At the r²SCAN level, Au7W (Im-3m, cubic) shows an elastic tensor component C11 of 168.6 GPa, an elastic tensor component C12 of 172.8 GPa and an elastic tensor component C44 of 38.91 GPa.

At the PBEsol level, AlInO3 (R3c, rhombohedral) shows an elastic tensor component C44 of 93.66 GPa, a VRH Poisson's ratio of 0.263, a longitudinal acoustic velocity (polycrystalline average) of 7.165 km/s, a transverse acoustic velocity vT in polycrystalline form of 4.062 km/s and a θD from elastic constants of 619.7 K.

At the PBE level, neutral Hf on the Ga site (Hf(Ga)) in Ga3Hf5 (P63/mcm, hexagonal) (in the gallium-rich limit, using a cell of 32 atoms) shows an energy of formation of 3.00 eV.

According to PBE, the (101) surface of Rh2Cu (I4/mcm) (3.7 Å film) has a γ_surf of 1.53 J/m^2.

At the PBEsol level, Y3ScIn4Al4N12 (P3m1) shows an elastic tensor component C33 of 391.3 GPa, an elastic tensor component C44 of 94.85 GPa, a frequency of the highest optical mode at Γ in the computed cell of 644.0 cm⁻¹, an E_mix (ref. ScInAlN3 and YInAlN3, both P3m1) of 6.578 meV/atom, a VRH Poisson's ratio of 0.286 and a longitudinal acoustic velocity (polycrystalline average) of 7.165 km/s.

At the PBE level, the (10-10) facet of Nb2CN (P-3m1, trigonal) (7.8 Å thick) shows an E_vac − EF of 3.60 eV.

According to PBE, a neutral Pb interstitial (Pb(i)) in tetragonal TiPbO3 (30-atom host supercell, chemical potentials taken from the elemental phases) (remark: doubtful: it includes the strain energy of another functional's geometry) has an energy of formation of 8.76 eV.

According to PBE+D3(BJ), the (110) facet of CuLiH2 (I-42d, tetragonal) (7.5 Å thick) (remark: doubtful: it includes the strain energy of another functional's geometry) has a γ_surf of 0.95 J/m^2.

According to r²SCAN, the (010) facet of ordered Mg0.5Zn0.5O (Cmmm, orthorhombic) (11.7 Å thick) has a γ_surf of 3.53 J/m^2.

Experiment gives InSe (layered, R3m) an electron affinity of 4.45 eV (few layers). At the PBE+D3 level, a sheet of monoclinic InSe (C2/m) (1 layer) shows an E_vac − E_CBM of 3.68 eV.

According to SevenNet-0 (machine-learned potential), Ta2Ag3NaSb2O12 (R3, rhombohedral) has a volume per atom of 12.3 A^3/atom.

According to r²SCAN, monoclinic Na2CO3 has a calculated bandgap of 4.53 eV.

At the r2SCAN+D3(BJ) level, NbWS3Se (P3m1) (remark: doubtful) shows an average DOS within approximately ±0.4 eV of the Fermi level of 0.373 states/eV per atom.

At the r²SCAN level, the (11-20) facet of ordered Sc0.75Al0.25N (R-3m, rhombohedral) (7.8 Å thick) (remark: doubtful: it includes the strain energy of another functional's geometry) shows a γ_surf of 2.91 J/m^2.

At the r²SCAN level, RhThSi3 (I4mm, tetragonal) shows a volume per atom of 17.6 A^3/atom.

In the lab, SrF2 (Fm-3m) shows a formation enthalpy of -1217 kJ/mol (298 K, experimental value from the JANAF tables). According to PET-MAD-S 1.6 (machine-learned potential), cubic SrF2 has an E_f of -4.28 eV/atom.

According to PBE+D3(BJ), ordered Cs0.25K0.75 (P4/mmm, tetragonal) has a volume per atom of 78.8 A^3/atom.

According to PBE, B4N3P (Cm, monoclinic) has an a of 9.114 Å, a lattice constant b of 2.734 Å and a lattice parameter c of 4.794 Å.

At the PBE level, NbSiC2 (R3m) shows an a of 3.207 Å, a lattice parameter c of 16.71 Å, a density of 4.855 g/cm³, a mean nearest-neighbour (NN) spacing of 1.967 Å and a minimum nearest-neighbour distance of 1.928 Å.

According to PBE, a P-for-As substitution (P(As)) in Ni2CaAs2 (I4/mmm, tetragonal) (1/10 substitution) has an a of 4.091 Å, a lattice parameter c of 9.917 Å, an avg. dopant–NN distance (5 neighbors) of 2.279 Å and a relative variation of the volume per atom of -1.348 %.

According to PBE, a neutral Ge vacancy in Ge (I41/amd) (under +1% of biaxial strain in the (001) plane, 32-atom cell) has an average DOS within approximately ±0.4 eV of the Fermi level of 0.231 states/eV per atom.

At the PBE level, an Al-for-Pb substitution (Al(Pb)) in TiZrPb2O6 (P4mm, tetragonal) (1/6 substitution) (remark: doubtful: it includes the strain energy of another functional's geometry) shows a substitution energy of -0.78 eV.

According to HSE06@PBE, the (11-20) surface of InGaAlAs3 (P3m1) (4.2 Å film) has a calculated smallest valence-to-conduction band gap at the same k-point of 2.389 eV.

When bulk Sb2SeTe2 (alloy, R-3m) is measured, the band gap is 0.38 eV (4.2 K, infrared transmission). According to r2SCAN+D4, a two-dimensional (2D) nanosheet of Sb2SeTe2 (R3m, rhombohedral) (thickness of 3 layers) has a calculated smallest valence-to-conduction band gap at the same k-point of 0.186 eV.